DFT results

At the r2SCAN+rVV10 level, Mn2RhCl6 (Pnnm) shows an E_form of -1.31 eV per atom. According to r²SCAN, Ba2FeSbO6 (P4/mmm) has an E_form of -2.34 eV per atom. According to r2SCAN+D4, LiBO2 (lithium metaborate) (I-42d) has an E_form of -2.59 eV per atom. Experiment gives LiBO2 (P21/c) a formation enthalpy of -1032.2 kJ/mol (298.15 K). At the r2SCAN+rVV10 level, FeCoPt2 (P4/mmm) shows an E_form of -0.23 eV per atom. At the r²SCAN level, KRh2AsTe (P4/nmm) shows an E_form of -0.61 eV per atom. According to r2SCAN+U, spinel-like LCO has an E_form of -1.70 eV per atom. In the lab, LiCoO2 (R-3m) shows a formation enthalpy of -678.1 kJ/mol (powder, 298 K, high-temperature oxide melt drop solution calorimetry). According to r2SCAN+rVV10, SiH5SBr (Cm) has an E_form of -0.21 eV per atom. At the HSE06 level, wurtz-stannite Ag2CdSiS4 shows an E_form of -0.58 eV per atom. At the r2SCAN+rVV10 level, Ra3IBr5 (Imm2) shows an E_form of -2.40 eV per atom. According to r²SCAN, MnBe4Si (F-43m) has an E_form of -0.09 eV per atom. At the r2SCAN+rVV10 level, TiPN3 (Pm) shows an E_form of -1.01 eV per atom. According to r²SCAN, CaTe2 (Pa-3) has an E_form of -1.21 eV per atom.